Simulation summary

## TaMo₂N₃ (P3̄m1, #164), at p = 9 GPa
PBEsol results
average volume per atom: 9.9 A^3/atom

## lutetium nickel borocarbide (I4/mmm, #139), (110) plane strained biaxially by +1%
r2SCAN results
average volume per atom: 10.6 A^3/atom

## lead hafnate (Amm2, #38), (100) plane strained biaxially by -1.2%
PBEsol results
average volume per atom: 13.9 A^3/atom
experiment: unstrained PbHfO3 (Pbam): volume = 14.12 Å³/atom (diffraction)

## MgZn₂O₃ (R3, #146)
PBEsol results
average volume per atom: 11.9 A^3/atom

## Li₃Co₂TaO₆ (C2/m, #12)
MACE-MPA-0 (machine-learned potential) results
average volume per atom: 10.0 A^3/atom

## tungsten disulfide (P6₃/mmc, #194), -2.4% axial strain in the [112̄0] direction
MACE-MPA-0+D3(BJ) (machine-learned potential) results
average volume per atom: 17.7 A^3/atom
experiment: unstrained WS2 (P63/mmc): volume = 17.68 Å³/atom (diffraction)

## Mg₄SSe₃ (Cm, #8), ordering with Cm symmetry, 42% of pairs unlike
MACE-MPA-0 (machine-learned potential) results
average volume per atom: 26.2 A^3/atom

## Ti₂Ta₃Nb₃C₄ (P3m1, #156), -1% axial strain in the [0001] direction
PET-OMat-S (machine-learned potential) results
average volume per atom: 13.8 A^3/atom

## NaBiHf₂O₆ (I4̄2m, #121)
PET-OMat-S (machine-learned potential) results
average volume per atom: 13.4 A^3/atom

## Al3BSb2As2 (Pmm2)
r2SCAN results
average volume per atom: 23.4 A^3/atom

## TiSnS₄ (Imma, #74)
PBEsol results
average volume per atom: 21.2 A^3/atom

## TiNbO4 (Cmmm)
MACE-MPA-0 (machine-learned potential) results
average volume per atom: 11.5 A^3/atom

## TaWS₃Se (P3m1, #156), (0001) plane strained biaxially by -1%
PBE+D3(BJ) results
average volume per atom: 18.4 A^3/atom

## MgTl₂N₂ (R3̄m, #166)
PBE+D3 results
average volume per atom: 16.2 A^3/atom

## MgZn₅O₆ (R3, #146), (101̄0) plane strained biaxially by +3%
MACE-MPA-0+D3(BJ) (machine-learned potential) results
average volume per atom: 12.4 A^3/atom

## Al2PAs (P3m1)
PBE+D3 results
average volume per atom: 21.8 A^3/atom

## CsLaSn₂O₆ (I4̄2m, #121)
PBE results
average volume per atom: 14.8 A^3/atom

## SiO2 (Ima2), +2% uniaxial strain along [100]
non-SCC DFTB (tight binding) results
average volume per atom: 16.7 A^3/atom
experiment: unstrained SiO2 (P3221): volume = 13.03 Å³/atom (diffraction)

## Ge₃Sb₄ (P31c, #159)
SevenNet-l3i5 (machine-learned potential) results
average volume per atom: 31.9 A^3/atom

## Na₂CoGaO₄ (C2/m, #12), +2.4% axial strain in the [010] direction
r2SCAN results
average volume per atom: 9.9 A^3/atom

## Ti7Cu3Al4 (P4mm), -1% biaxial strain in the (001) plane
PBE results
average volume per atom: 15.3 A^3/atom

## Al₃N₂As (P3m1, #156)
PBE results
average volume per atom: 13.9 A^3/atom

## anti-Ruddlesden-Popper Sr₄P₂O
SevenNet-0 (machine-learned potential) results
average volume per atom: 26.8 A^3/atom

## Cd₂HgTe₃ (I4̄m2, #119), (001) plane strained biaxially by -0.8%
Stillinger-Weber (force field) results
average volume per atom: 33.6 A^3/atom

## Na₂CaNI (P4/mmm, #123)
optB86b-vdW results
remark: doubtful
average volume per atom: 22.5 A^3/atom

## MnP-type PtGe (Pnma)
PBEsol results
average volume per atom: 16.2 A^3/atom
experiment: volume = 16.14 Å³/atom (diffraction)

## Na₃ScAs₂ (Cmmm, #65)
PBEsol results
average volume per atom: 29.2 A^3/atom

## CoRu₃Si₄ (Pm, #6), at p = 8 GPa
PET-OMat-S (machine-learned potential) results
average volume per atom: 12.7 A^3/atom

## lanthanum scandate (P3m1, #156)
rSCAN results
average volume per atom: 13.8 A^3/atom
experiment: LaScO3 (Pnma): volume = 13.31 Å³/atom (diffraction)

## InAlO3 (R32), +3% uniaxial strain along [1-100]
SevenNet-0 (machine-learned potential) results
average volume per atom: 11.0 A^3/atom

## In3GaTe2Se2 (F222), at 4.5 GPa
PBEsol results
average volume per atom: 24.2 A^3/atom

## HfSSe (P3̄m1, #164), at p = 4 GPa
LDA results
average volume per atom: 20.3 A^3/atom